Simulation summary

When orthorhombic Sr4TiCoO8 (Cmmm, orthorhombic) (at p = 8 GPa) is calculated with PBEsol, the net magnetization is 0.07 μB per atom.
We ran PBEsol on rhombohedral antimony(III) telluride (R-3c, rhombohedral) and found that its V/N is 34.9 Å3/atom. As measured, Sb2Te3 (R-3m) has a volume of 31.97 Å³/atom (302 K, diffraction).
When tetragonal Ni3Sn2Sb (P4/mmm, tetragonal) is calculated with PET-OMat-S (machine-learned potential) (remark: without LO-TO splitting), the highest phonon wavenumber at q = 0 (without LO–TO splitting) is 160 1/cm.
We ran SOGGA11 on tetragonal PtLi8 (I4/mmm, tetragonal) and found that its electronic DOS in a window of about ±0.2 eV centered on the Fermi energy is 0.422 states/eV per atom.
We ran MACE-MPA-0 (machine-learned potential) on rhombohedral Mg2AlBiO6 (R3, rhombohedral) (-0.8% (0001) biaxial strain) and found that its V/N is 11.0 Å3/atom.
When monoclinic Ti10TaNb (C2/m, monoclinic) (+1.2% (001) biaxial strain) is calculated with PBEsol, the electronic DOS in a window of about ±0.4 eV centered on the Fermi energy is 1.553 states/eV per atom, the strain energy per atom is 0.883 meV/atom and the average in-plane stress (σxx + σyy)/2 (tensile > 0) is 0.553 GPa.
When trigonal RbLiSiF6 (P312, trigonal) is calculated with PET-MAD-S 1.6 (machine-learned potential), the heat of formation is -3.40 eV per atom.
We ran r2SCAN0 on tetragonal Ba2TiSnO6 (P4/mmm, tetragonal) (P4/mmm-ordered, unlike-pair fraction 67%) (remark: doubtful: it includes the strain energy of another functional's geometry) and found that its energy difference ΔE with respect to the Fm-3m ordered configuration is 7.611 meV/atom.
When α-silver gallium oxide (R-3m, rhombohedral) (+0.75% (0001) biaxial strain) is calculated with TPSSh, the V/N is 12.2 Å3/atom. Experiment gives unstrained AgGaO2 (Pna21) a volume of 13.59 Å³/atom (293 K, diffraction).
When trigonal Fe2In3 (P-3m1, trigonal) (+1% (0001) biaxial strain) is calculated with PET-OMat-S (machine-learned potential), the strain energy per atom is 1.898 meV/atom and the average in-plane stress (σxx + σyy)/2 (tensile > 0) is 1.536 GPa.
We ran PBEsol on rhombohedral InGa4Al2N7 (R3m, rhombohedral) and found that its V/N is 11.7 Å3/atom.
We ran PBEsol on rhombohedral Mg2Zn3S2Te3 (R3m, rhombohedral) (-3% strain along [1-100], no Poisson relaxation) and found that its electron effective mass m* is 0.18 m0.
We ran rVV10 on B1 lanthanum nitride and found that its longitudinal sound speed in the polycrystalline material is 5.656 km s⁻¹, its aggregate shear-wave velocity VS is 3.202 km s⁻¹ and its Debye temperature derived from elastic moduli is 396.9 K. In experiments on it, the Debye temperature is 300 K (calorimetric).
When Mg2Fe3Ga (R-3m) is calculated with MS-PBEl, the electronic DOS in a window of about ±0.2 eV centered on the Fermi energy is 0.775 states/eV per atom, the spin polarization near the Fermi level is -51.03 % and the highest spin moment of any atom is 2.395 μB.
When triclinic C3Te8 (P-1, triclinic) is calculated with r2SCAN+D3(BJ), the density is 5.411 g/cc, the average nearest-neighbour interatomic distance is 2.137 Å, the lattice parameter along the a axis is 4.715 Å, the cell parameter along the b axis is 10.66 Å, the c is 13.36 Å and the average first-shell bond length around the Te site is 2.418 Å.
We ran r2SCAN on TaCrIrNi (Pmmm) (remark: doubtful) and found that its V/N is 13.8 Å3/atom.
When ScMn3Cu12 (P4/mmm) is calculated with PBEsol (remark: not the ground state), the V/N is 12.5 Å3/atom.
When monoclinic CsAlS2 (C2/c, monoclinic) (with the lattice vectors of CsAlSe2) is calculated with RS-DDH, the theoretical bandgap is 5.22 eV.
We ran HSE06 on monoclinic La2NiPtO6 (C2/m, monoclinic) (120° spin spiral) (remark: doubtful: the k-mesh, or the interpolation on it, may be too coarse) and found that its relative energy E_rel (ferromagnetic start = 0) is -7.481 meV per Ni atom.
We ran rev-vdW-DF2+U on hexagonal Sc2TiO (P6_3/mmc, hexagonal) and found that its electronic DOS in a window of about ±0.2 eV centered on the Fermi energy is 0.788 states/eV per atom.
We ran MACE-MPA-0 (machine-learned potential) on trigonal ZrCo2P2 (P-3m1, trigonal) and found that its heat of formation is -0.92 eV per atom.
We ran AM05 on cubic MoMg6 (Fm-3m, cubic) and found that its electronic DOS in a window of about ±0.2 eV centered on the Fermi energy is 0.899 states/eV per atom.
When YHf2Al4 (I4/mmm) (-0.8% biaxial strain in the (001) plane) is calculated with LDA, the electronic DOS in a window of about ±0.2 eV centered on the Fermi energy is 0.815 states/eV per atom.
When orthorhombic chrome carbide (Cmcm, orthorhombic) is calculated with LDA (remark: doubtful: it includes the strain energy of another functional's geometry), the heat of formation is -0.21 eV per atom. As measured, Cr3C2 (Pnma) has a formation enthalpy of -21.008 kcal/mol (298 K).
We ran PBEsol on monoclinic AuP3O8 (C2/m, monoclinic) and found that its heat of formation is -1.78 eV per atom.
When Os2Rh5Cu (I4/mmm) is calculated with r2SCAN, the electronic DOS in a window of about ±0.4 eV centered on the Fermi energy is 1.223 states/eV per atom.
We ran PBEsol on rhombohedral Lu3YO6 (R-3, rhombohedral) (with the lattice vectors of Lu3ScO6) (remark: doubtful) and found that its directionally averaged hole effective mass (harmonic mean) is 1.712 m0.
We ran HSE06 on cubic K2NaUI6 (Fm-3m, cubic) and found that its net magnetization is 0.30 μB per atom.
When tetragonal FeNi4Zn3 (P4/mmm, tetragonal) is calculated with PBEsol, the net magnetization is 0.41 μB per atom.
We ran r2SCAN on tetragonal ZnIn2GeAs4 (I-42m, tetragonal) (remark: doubtful: differences from other cells or methods may come from unequal k-meshes, smearings or other settings) and found that its C44 is 45.89 GPa.
When tetragonal WCo2Cu (I4/mmm, tetragonal) is calculated with HSE06, the electronic DOS in a window of about ±0.2 eV centered on the Fermi energy is 0.391 states/eV per atom and the Fermi-surface average of vF is 5.571 10⁵ m/s.
We ran HSE06 on orthorhombic ZnIn2SnP4 (Amm2, orthorhombic) and found that its density is 4.609 g/cc and its average nearest-neighbour interatomic distance is 2.459 Å.